Q: What does rVV10 give for vanadium oxyphosphate (P4/nmm) (remark: without LO-TO splitting)?
A: The highest zone-center phonon frequency is 1059 cm-1.

Q: What does DFT (r2SCAN) give for Rb2LuGaCl6 (R-3)?
A: The mean electron effective mass is 0.83 m_e.

Task: estimate the DFT-PBEsol result for Mg2InHf3Ir6 (Immm).
Answer: volume 16.1 Å³/atom

Task: estimate the r2SCAN+rVV10 result for Pb3SSe2 (C2/c).
Answer: formation energy -0.69 eV/atom

Q: What does DFT-PBEsol give for MgCdSSe (P3m1) (remark: without LO-TO splitting)?
A: The highest zone-center phonon frequency is 311 cm-1.

Q: What does DFT (r2SCAN) give for Y2TiNbGe2 (P-4m2)?
A: The formation energy is -0.79 eV/atom.

Task: estimate the HSE06+BSE result for HfSi3O8 (C2/m).
Answer: binding energy of the lowest direct exciton 0.656 eV and refractive index at 589 nm with excitons 1.915

Task: estimate the GW (G0W0@r2SCAN) result for Ge3Se4O2 (P1) (+1.2% biaxial strain in the (010) plane).
Answer: computed band gap 2.59 eV

As measured, KMgBi (P4/nmm) at ambient pressure has a thermal conductivity of 0.929 W/(m K) (single crystal, along c, 300 K, steady-state heater and sink) and a thermal conductivity of 3.4 W/(m K) (single crystal, in the basal plane, 300 K, steady-state heater and sink).
Task: estimate the PET-MAD-S 1.6 (machine-learned potential) result for KMgBi (P4/nmm) (at 2 GPa).
Answer: lowest optical phonon at the zone centre (negative if imaginary) 61.58 cm⁻¹, mean lattice thermal conductivity at 300 K 4.414 W/(m K), lattice thermal conductivity across the c axis at 300 K 5.532 W/(m K), lattice thermal conductivity along the c axis at 300 K 2.177 W/(m K) and mean lattice thermal conductivity at 300 K with a single isotope of each element 4.483 W/(m K)

Q: What does hybrid DFT (HSE06) give for theta-manganese mononitride (+3% uniaxial strain along [110]) (remark: doubtful)?
A: The energy relative to the unstrained cell is 5.528 meV/atom.

Q: What does hybrid DFT (HSE06) give for RuRhGa2 (P4/mmm)?
A: The computed band gap is 0.00 eV.

Task: estimate the DFT (r2SCAN) result for VWMoRu (F-43m).
Answer: lattice constant a 6.165 Å, density 12.24 g/cm³ and mean distance to the nearest neighbour 2.670 Å

Q: What does DFT (LDA) give for tritin tetraoxide (P21/c) (+1% uniaxial strain along [001])?
A: The energy relative to the unstrained cell is 0.375 meV/atom and the uniaxial stress, positive in tension is 0.861 GPa.

As measured, unstrained WS2 (R3m) has a volume of 17.74 Å³/atom (diffraction).
Q: What does GFN1-xTB (tight binding) give for 3R-tungsten disulphide (+2.4% uniaxial strain along [11-20]) (remark: doubtful: it relaxed to a cell whose proportions differ from the given one's by over 8%)?
A: The volume is 17.2 Å³/atom.

Task: estimate the DFT-PBEsol result for TiNbMoAl (P4mm).
Answer: density of states within about 0.2 eV of the Fermi level 0.484 states/eV per atom, mean Fermi velocity 3.043 10⁵ m/s, shear modulus (Hill average) 75.54 GPa, Young's modulus (Hill average) 196.4 GPa, elastic constant C11 275.5 GPa and elastic constant C12 115.0 GPa

Task: estimate the MACE-MPA-0 (machine-learned potential) result for RbKIn2PbSn (Imm2).
Answer: transverse speed of sound in a polycrystal 1.223 km/s and elastic Debye temperature 121.7 K

Task: estimate the MACE-MPA-0 (machine-learned potential) result for Rb2LiAlCl6 (Fm-3m).
Answer: longitudinal speed of sound in a polycrystal 3.829 km/s, transverse speed of sound in a polycrystal 2.074 km/s and elastic Debye temperature 235.7 K

Experiment gives TiIr (P4/mmm) a volume of 14.74 Å³/atom (diffraction).
Q: What does MS2 give for TiIr (P4/mmm)?
A: The volume is 14.7 Å³/atom.

Task: estimate the revTPSS result for VFe2 (I4/mmm) (remark: doubtful).
Answer: formation energy -0.14 eV/atom

Task: estimate the PBEsol+SOC result for CuIn2AsSe2 (I-4m2) (+1.5% biaxial strain in the (001) plane) (remark: without LO-TO splitting).
Answer: highest zone-center phonon frequency 216 cm-1

Task: estimate the LAK result for Ta2NbMo3 (P4/mmm).
Answer: formation energy -0.16 eV/atom

Q: What does DFT-PBEsol give for MgCd2HgSe4 (I-42m) (+1.2% biaxial strain in the (001) plane)?
A: The volume is 27.9 Å³/atom.

Task: estimate the hybrid DFT (HSE06) result for Cd2HgSSe2 (P3m1).
Answer: volume 28.0 Å³/atom

Experiment gives TiAl (γ, P4/mmm) a bulk modulus of 110 GPa (298 K).
Task: estimate the DFT-PBEsol result for titanium monoaluminide (Pnma).
Answer: bulk modulus 121 GPa